Computed values

PBEsol predicts that ordered Mo0.875W0.125 in Im-3m (-2% axial strain in the [001] direction) has a density ρ of 11.65 g/cm³, an average nearest-neighbor distance of 2.706 angstrom, a minimum first-shell distance around Mo of 2.706 angstrom, a maximum distance from Mo to its first-shell neighbors of 2.706 angstrom and a mean lateral strain ε_lat of 0.533 %.
LDA gives AlGaNP in R3m an isotropic shear modulus μ (Hill approximation) of 57.44 GPa, a Young's modulus (Voigt–Reuss–Hill average) of 147.6 GPa, a second-order elastic constant C11 of 185.7 GPa, a second-order elastic constant C12 of 73.75 GPa, a second-order elastic constant C13 of 62.61 GPa and a second-order elastic constant C33 of 271.3 GPa.
PBE+U predicts that the scandium molybdenum chromium oxide ScMo4Cr2O17 in P-3m1 has an atomic volume of 14.0 A^3/atom.
HSE06 predicts that ordered In0.5Ga0.5S in P-3m1 (at the lattice parameters of InGaSe2) has a theoretical VBM–CBM gap of 1.35 eV.
PBEsol gives a two-dimensional (2D) nanosheet of niobium molybdenum rhenium sulfide NbMo2ReS8 (biaxial in-plane strain ε = +1%) an electron effective mass m* of 0.60 mₑ.
r2SCAN+rVV10 predicts that CuO in Cmce (-1.2% biaxial strain in the (001) plane) has a maximum distance from O to its first-shell neighbors of 1.983 angstrom.
PBEsol predicts that the cobalt nickel silicide CoNiSi4 in P4/mmm has an atomic volume of 12.6 A^3/atom.
PBEsol predicts that the manganese ruthenium phosphide MnRuP2 in P-6m2 (P = 3 GPa) has an atomic volume of 12.7 A^3/atom.
PBEsol gives Co4N in Pm-3m (spins ferromagnetic) a ΔE_f of 0.01 eV atom⁻¹.
PBEsol predicts that the Mg-Pb compound Mg3Pb in P63/mmc (at the lattice parameters of Mg3Ge) has an average nearest-neighbor distance of 2.933 angstrom and a ⟨d_NN⟩ (Pb site, 9-fold coordination) of 3.050 angstrom.
PET-OMAD-S+D3(BJ) (machine-learned potential) predicts that Mg2SnSiN4 in I-4 has a compression modulus of 154 GPa.
LDA gives orthorhombic magnesium germanium nitride (-3% equibiaxial strain in (001), other strain components zero) a hole effective mass m_h* harmonically averaged over directions of 0.690 mₑ, an energy relative to the unstrained structure of 29.34 meV/atom and a mean in-plane stress σ_∥ (positive = tensile) of -14.25 GPa.
LDA gives a sheet of ZrAsBr (+1.2% uniaxial strain in its plane, at right angles to a shortest lattice vector) an energy relative to the unstrained structure of 0.921 meV/atom and a uniaxial stress (tension positive) of 0.647 N/m.
PBE gives Li2SbOF5 in P31 (under biaxial strain of +1.6% in the (0001) plane) an atomic volume of 11.8 A^3/atom.
SevenNet-0 (machine-learned potential) predicts that the Mn-Zn compound MnZn3 in Pm-3m (remark: not the ground state) has a ΔE_f of 0.00 eV atom⁻¹.
r2SCAN predicts that Pb4C3Ge in Amm2 (under biaxial strain of -3% in the (010) plane) has a maximum distance from C to its first-shell neighbors of 2.478 angstrom and a relative change in the (010) interplanar spacing of 2.556 %.
PBE gives LiPS3 in C2/m a density ρ of 2.013 g/cm³, an average nearest-neighbor distance of 2.148 angstrom, an a-axis lattice constant of 11.32 angstrom, a b lattice parameter of 7.182 angstrom, a c-axis length of 6.748 angstrom and a conventional unit cell angle β of 126.2 deg. When LiPS3 (C2/m) is measured, a = 11.116, b = 7.007, c = 6.525 Å (powder diffraction, on the paper's own axes).
MACE-MPA-0 (machine-learned potential) predicts that the lead zinc sulfide PbZnS2 in P3m1 (remark: doubtful: it includes the strain energy of another functional's geometry) has a ΔE_f of -0.50 eV atom⁻¹.
PBEsol predicts that cubic CsSnI3 in Pm-3m has an a-axis lattice constant of 6.161 angstrom, a density ρ of 4.489 g/cm³ and an average nearest-neighbor distance of 3.336 angstrom. In the lab, CsSnI3 (Pm-3m) shows a = 6.219 Å (α, cubic perovskite, high-temperature phase, stable above 426 K).
PET-OMat-S (machine-learned potential) predicts that the lanthanum ruthenium platinum boride La2Ru3Pt3B4 in P6/mmm (under biaxial strain of -1% in the (10-10) plane) has an energy relative to the unstrained structure of 2.827 meV/atom and a mean in-plane stress σ_∥ (positive = tensile) of -3.276 GPa.
GFN1-xTB (tight binding) predicts that a two-dimensional (2D) nanosheet of tungsten disulphide (WS2) has an electron effective mass m* of 0.39 mₑ.
PBEsol gives the Cu-Ga compound Cu3Ga in Pmmm an atomic volume of 12.3 A^3/atom.
PBE predicts that the yttrium scandium gallium nitride YSc3GaN5 in R3m (remark: doubtful) has an ε_s of 63.7.
vdW-DF2 gives the hafnium tungsten carbide HfWC in P3m1 a compression modulus of 215 GPa.
PBE gives ordered ZnS0.75Se0.25 in Pm a theoretical VBM–CBM gap of 1.93 eV.
HSE03 gives ordered Ge0.5Si0.5O2 in Cmmm (under biaxial strain of -2% in the (001) plane) a theoretical VBM–CBM gap of 4.99 eV.
PBE gives zinc blende manganese mononitride (under biaxial strain of -2% in the (110) plane) an atomic volume of 9.6 A^3/atom.
PBEsol predicts that the Mg-In compound MgIn3 in Pm-3m (remark: without LO-TO splitting) has a highest phonon wavenumber at q = 0 (without LO–TO splitting) of 180 cm-1.
PBEsol gives the magnesium cadmium scandium selenide MgCdSc4Se8 in F-43m a ΔE_f of -1.48 eV atom⁻¹.
PBE gives a two-dimensional (2D) nanosheet of yttrium sesquiselenide (Y2Se3) a theoretical VBM–CBM gap of 2.09 eV.
PBE gives the Ti-Ir-Ni compound Ti4Ir5Ni in P4/mmm a spin polarization near the Fermi level of -6.03 %.
PBEsol gives ilmenite cadmium titanium oxide in R-3 (+2% equibiaxial strain in (0001), other strain components zero) an energy relative to the unstrained structure of 11.91 meV/atom and a mean in-plane stress σ_∥ (positive = tensile) of 8.111 GPa.